* BaLi2SSiTe3 (Cm): HSE12s calculated VBM–CBM gap 1.55 eV
* CuPS (Pnma), neutral interstitial Cu, 24-atom cell, μ_i = μ_i(pure element): r2SCAN ΔE_f 1.77 eV
* BiYZr (I4/mmm), Sn at the Bi position, sublattice concentration 1/10: r2SCAN+rVV10 substitution energy 0.00 eV
* CoFe5PdPt3 (Pmm2): r2SCAN+rVV10 DOS near E_F (about ±0.4 eV) 0.683 states/eV per atom, spin polarization P close to the Fermi level -65.16 %, maximum spin magnetic moment on a single atom 3.328 μ_B
* Co2ITb2 (P63/mmc), neutral I vacancy, 30-atom host supercell: MGGAC DOS near E_F (about ±0.4 eV) 1.251 states/eV per atom, spin polarization P close to the Fermi level -56.12 %, net spin magnetization integrated over the cell 90.25 μ_B, maximum spin magnetic moment on a single atom 5.836 μ_B
* Mg6O7Zn (I4/mmm): MACE-MPA-0 (machine-learned potential) C44 124.7 GPa, Poisson's ratio (Hill) 0.220
* O4SnSr2 (Cmce), Hf at the Sn position, sublattice concentration 1/4: r2SCAN calculated maximum bandgap in the neighbourhood of the Fermi energy 4.064 eV, calculated energy gap between occupied and unoccupied states 4.064 eV; vs experiment: undoped O4SnSr2 (Cmce): optical gap = 4.6 eV (roughly, at an unstated temperature, by optical absorption)
* MoCuAl4 (P4/mmm), (101) surface, 6.7 Å film: r2SCAN+SOC (remark: doubtful: the cells may differ in a second way, such as a distortion that only some of them made, so their differences needn't come from the stated change) work function Φ 4.34 eV
* ordered Mg1.5Zn1.5La (R3m), Al at the Zn position (site 1 of 3), sublattice concentration 1/12: HSE06 DOS near E_F (about ±0.4 eV) 0.358 states/eV per atom
* AlCrFeHf (F-43m), neutral B in an interstitial position, 32-atom cell, μ_i = μ_i(pure element): SCAN+rVV10 (remark: doubtful: it includes the strain energy of another functional's geometry) ΔE_f 2.85 eV
* Ag2S2Sr (I41/amd), neutral Sr vacancy, 30-atom host supercell: PBEsol calculated maximum bandgap in the neighbourhood of the Fermi energy 1.800 eV, calculated energy gap between occupied and unoccupied states 0.000 eV
* N4Ta2TiW (P3m1), Pb at the Ta position (site 1 of 2), sublattice concentration 1/8: HSE06 DOS near E_F (about ±0.4 eV) 0.177 states/eV per atom
* Al5Rh4Ru (P4/mmm), (110) surface, thickness t = 4.2 Å: optB88-vdW work function Φ 4.96 eV
* CsH2I (Pmmn), Cl at the I position, sublattice concentration 1/8: rSCAN (remark: doubtful: it includes the strain energy of another functional's geometry) substitution energy -0.61 eV
* KLi2As (Pmmn): AM05 formation energy per atom -0.54 eV atom⁻¹
* Al2Ga3N4P (Cm), neutral P on the Ga site (site 3 of 3), 30-atom cell, μ_i = μ_i(pure element): AM05 (remark: doubtful: it includes the strain energy of another functional's geometry) ΔE_f 2.46 eV
* Pt2AuZn6 (C2/m): PBEsol θ_D^el 266.8 K
* AsIn4P2Sb (P3m1), (11-20) surface, thickness t = 8.6 Å: vdW-DF2 ionization potential (IP) 5.30 eV
* HfSnSe2Te2 (C2/m), (100) surface, 6.2 Å film: r2SCAN DOS near E_F (about ±0.2 eV) 0.224 states/eV per atom
* BaAuIn2Ge (I4mm), Mg substituting for In, 1 in 10: r2SCAN cell length a 4.675 Å, unit-cell parameter c 11.80 Å, average nearest-neighbor distance at the 4-coordinate dopant site 2.835 Å, ΔV/V (per-atom volumes) -0.715 %
* Hf3In2PdPt2Zn (Amm2): SevenNet-l3i5 (machine-learned potential) wavenumber of the lowest-lying optical phonon at the Brillouin zone centre (negative if imaginary) 45.23 cm-1
* FMnSe (P3m1), freestanding sheet, 4-layer: r2SCAN+rVV10 DOS near E_F (about ±0.2 eV) 0.318 states/eV per atom, spin polarization P close to the Fermi level 99.99 %, maximum spin magnetic moment on a single atom 4.009 μ_B
* Hf3FeRh2 (P4/mmm), Au substituting for Rh, 1 in 8: r2SCAN DOS near E_F (about ±0.4 eV) 0.668 states/eV per atom, spin polarization P close to the Fermi level 8.68 %, net spin magnetization integrated over the cell 3.755 μ_B, maximum spin magnetic moment on a single atom 1.757 μ_B
* Ba2LaPd4Sn3 (C222), Cs substituting for Ba, 1 in 6: r2SCAN DOS near E_F (about ±0.4 eV) 0.574 states/eV per atom
* ordered Ba0.5Sr0.5S6 (C2): r2SCAN calculated VBM–CBM gap 1.72 eV
* Ge2HfO8Sn (Cmmm), (100) surface, thickness t = 9.7 Å: HSE06 γ_surf 1.20 J m-2
* Br6K2V (Fm-3m), (111) surface, thickness t = 5.9 Å: BEEF-vdW (remark: doubtful: it includes the strain energy of another functional's geometry) γ_surf 0.11 J m-2
* Hf2NbS8Sn (P2/m), freestanding sheet, 2-layer: rev-vdW-DF2 DOS near E_F (about ±0.2 eV) 0.284 states/eV per atom
* ZnTe (F-43m): revM06 calculated maximum bandgap in the neighbourhood of the Fermi energy 3.738 eV, calculated energy gap between occupied and unoccupied states 3.738 eV; vs experiment: band gap = 2.25 eV (sphalerite, at Γ)
* Hg4Mg8S7Se4Te (P3m1): MACE-MPA-0 (machine-learned potential) C44 12.85 GPa, highest phonon frequency at q = 0 for the cell used in the calculation 325.4 cm-1, energy of mixing ΔE_mix (reference states: HgMg2S2Se and HgMg2Te2Se, both in space group P3m1) 6.863 meV/atom, Poisson's ratio (Hill) 0.360, longitudinal acoustic velocity (polycrystalline average) 3.890 km s⁻¹, shear sound speed (polycrystalline) 1.819 km s⁻¹
* B2Rh5Sc2V (P4/mbm), neutral Rh vacancy (4-fold site), 40-atom host supercell: PBEsol DOS near E_F (about ±0.4 eV) 0.587 states/eV per atom, spin polarization P close to the Fermi level 23.08 %, net spin magnetization integrated over the cell 2.329 μ_B, maximum spin magnetic moment on a single atom 0.542 μ_B
* Co2IrPt (R-3m), (11-20) surface, thickness t = 7.9 Å: HSE06 work function Φ 4.49 eV